DFT results

crystal  space group  system  functional  remark  result  experimental value
3R graphite (carbon)  -  substitutional Cl dopant, 1 in 64  LDA  doubtful: the cell's symmetry or starting geometry may have kept it from a lower structure  calculated widest gap near the Fermi level 0.266 eV; calculated gap between filled and empty levels 0.000 eV  C (diamond, Fd-3m): band gap 5.47 eV (undoped)
GaAl₄BP₆  P1, No. 1  substitutional Cd impurity at the Al site (site 2 of 4), 1 in 8  HSE06  -  calculated widest gap near the Fermi level 1.386 eV; calculated gap between filled and empty levels 0.000 eV  -
Ag₂MnGeS₄  I4̄, No. 82  neutral vacancy on the Mn sublattice, 32-atom cell  HSE06  -  calculated widest gap near the Fermi level 2.024 eV; calculated gap between filled and empty levels 0.000 eV; net spin moment of the cell 3 μB; largest spin moment on one atom 4.461 μB  -
Rb2KAt3  P-3m1  neutral At vacancy (next to 3 K and 3 Rb), 24-atom cell  DD-RSH-CAM  -  calculated widest gap near the Fermi level 3.471 eV; calculated gap between filled and empty levels 1.205 eV; net spin moment of the cell 0.999 μB; largest spin moment on one atom 0.009 μB  -
BaTiN₂  P4/nmm, No. 129  neutral vacancy on the N sublattice (4-fold site), 32-atom cell  HSE06  -  calculated widest gap near the Fermi level 0.438 eV; calculated gap between filled and empty levels 0.000 eV  -
AgBS₂  R3c, No. 161  substitutional As impurity at the S site (4-fold site), 1 in 12  r2SCAN  -  calculated widest gap near the Fermi level 1.696 eV; calculated gap between filled and empty levels 0.000 eV  -
Sr2Bi2O5  P21/c  Sb substituting for Bi, 1 in 8  HSE06  -  calculated widest gap near the Fermi level 3.113 eV; calculated gap between filled and empty levels 3.113 eV  -
Ta3TeI7  P63mc  -  PBE0  -  calculated widest gap near the Fermi level 1.918 eV; calculated gap between filled and empty levels 1.918 eV  -
chalcopyrite magnesium silicon diphosphide  -  -  r2SCAN+rVV10  -  calculated widest gap near the Fermi level 1.577 eV; calculated gap between filled and empty levels 1.577 eV  band gap 2.34 eV (chalcopyrite, UV-vis-NIR transmittance)
Bi₃InO₆  R3̄, No. 148  substitutional Tl impurity at the In site (site 2 of 2), 1 in 4  r2SCAN  -  calculated widest gap near the Fermi level 2.344 eV; calculated gap between filled and empty levels 2.344 eV  -
chalcopyrite zinc tin diarsenide  I4̄2d, No. 122  substitutional Pb impurity at the Sn site, 1 in 8  HISS  -  calculated widest gap near the Fermi level 0.949 eV; calculated gap between filled and empty levels 0.949 eV  undoped ZnSnAs2 (I-42d): band gap 0.59 eV (single crystal)
ordered PtS₁.₅Se₀.₅  -  2D sheet  optPBE-vdW  -  calculated widest gap near the Fermi level 1.603 eV; calculated gap between filled and empty levels 1.603 eV  -